Computed values

Y₄InSe₃ [I4/mmm] / MS0 / heat of formation: -1.58 eV per atom
antimony thiophosphate (SbPS₄) [C222₁] / DFT-r2SCAN / heat of formation: -0.26 eV per atom
HfZrMoIr [F4̄3m] / DFT (LDA) (remark: doubtful: it includes the strain energy of another functional's geometry) / heat of formation: -0.55 eV per atom
Ba₂Pt₄InSn [P3̄m1] / DFT-PBEsol / heat of formation: -0.66 eV per atom
Pt₂Fe₃Si₂ [C2/m] / DFT-HSE06 (remark: doubtful: it relaxed to a cell whose proportions differ from the given one's by over 8%) / heat of formation: -0.44 eV per atom
Ti₃Co₂Cu [P4/mmm] / DFT-PBEsol / heat of formation: -0.30 eV per atom
Al₂S₂Te [I4₁md] / PET-OMAD-S+D3(BJ) (machine-learned potential) / heat of formation: -0.88 eV per atom
CdHgMg₂SSe₃ [Cm] / PET-OMAD-S (machine-learned potential) / heat of formation: -0.81 eV per atom
In₃AlPSb₃ [R3m] / DFT-PBEsol / heat of formation: -0.08 eV per atom
MgSnO₂ [Pmm2], 2D form, number of layers: 1 / SCAN+rVV10 / heat of formation: -1.93 eV per atom
Cs₂ThBr₆ [Fm3̄m] / DFT-r2SCAN / heat of formation: -2.23 eV per atom
TaMoSe3Te [Cm], sheet, 1 layer / r2SCAN+D3(BJ) / heat of formation: -0.63 eV per atom
GST124 (GeSb₂Te₄) [Pbam], 2D form, number of layers: 1 / MACE-MPA-0 (machine-learned potential) (remark: doubtful: it includes the strain energy of another functional's geometry) / heat of formation: -0.04 eV per atom
Fe₄CoPdNi₂ [I4mm] / PET-OMat-S (machine-learned potential) / heat of formation: -0.02 eV per atom
BZO (BaZrO₃) [Imma] / MACE-MPA-0 (machine-learned potential) / heat of formation: -3.38 eV per atom [experiment: BaZrO3 (Pm-3m): formation enthalpy = -1780 kJ/mol, or -3.689 eV/atom (298 K, Barin's thermochemical tables)]
Mn₃SnN [Cmcm] / SevenNet-l3i5 (machine-learned potential) / heat of formation: -0.16 eV per atom
Ca₆NiSb₂ [P6̄2m] / DFT-HSE06 (remark: doubtful: it includes the strain energy of another functional's geometry) / heat of formation: -0.62 eV per atom
TiSnSi₂O₈ [Pmmm] / DFT-r2SCAN / heat of formation: -2.57 eV per atom
SrCaPd₂Ga₄Si₂ [C2] / DFT-PBEsol / heat of formation: -0.61 eV per atom
Nb₃MoCo₈ [P3m1] / DFT-HSE06 (remark: doubtful) / heat of formation: -0.05 eV per atom
Sn₄SeS₃Te₄ [Cm] / MACE-MPA-0 (machine-learned potential) (remark: doubtful: it includes the strain energy of another functional's geometry) / heat of formation: -0.19 eV per atom
TiNb₄ [C2/m] / PET-OMAD-S (machine-learned potential) / heat of formation: 0.02 eV per atom
Sn₄Ge₃Si₃ [Imm2] / BLYP (remark: doubtful: it includes the strain energy of another functional's geometry) / heat of formation: 0.16 eV per atom
La₃BiO₃ [C2/m] / AM05 (remark: doubtful: it includes the strain energy of another functional's geometry) / heat of formation: -2.80 eV per atom
BiInTeS2 [Pm] / rVV10 / heat of formation: -0.41 eV per atom
Zr₄Sn [Imma] / r2SCAN+D3(BJ) / heat of formation: -0.27 eV per atom
NaAgGa₂Te₄ [I4̄] / DFT-PBEsol / heat of formation: -0.36 eV per atom
Pd₈Te [I4/mmm] / r2SCAN+SOC (remark: doubtful: it includes the strain energy of another functional's geometry) / heat of formation: -0.13 eV per atom
MoW3ReS9Te [Cm] / r2SCAN+D3(BJ) / heat of formation: -0.79 eV per atom
BaGa₄Al₃ [P4/mmm] / DFT-r2SCAN / heat of formation: -0.26 eV per atom
TaIr [Pmma] / DFT-PBEsol / heat of formation: -0.58 eV per atom
GdY₂Zn₆Al₆ [Fmmm] / DFT-r2SCAN / heat of formation: -0.47 eV per atom